| crystal | symmetry | system | method | cell length a [angstrom] | crystal density [g cm⁻³] | average distance from each atom to its closest neighbor [angstrom] | shortest Ga–neighbor distance in the first coordination shell [angstrom] | maximum distance from Ga to its first-shell neighbors [angstrom] | strain component in the direction normal to (111) [%] | measured |
|---|---|---|---|---|---|---|---|---|---|---|
| MnGa4 | Im-3m | +1% biaxial strain in the (111) plane | r2SCAN meta-GGA | 5.602 | 6.308 | 2.421 | 2.403 | 2.433 | -0.391 | unstrained MnGa4 (cubic PtHg4 type, Im-3m): a = 5.596 Å (300 K, powder X-ray diffraction) |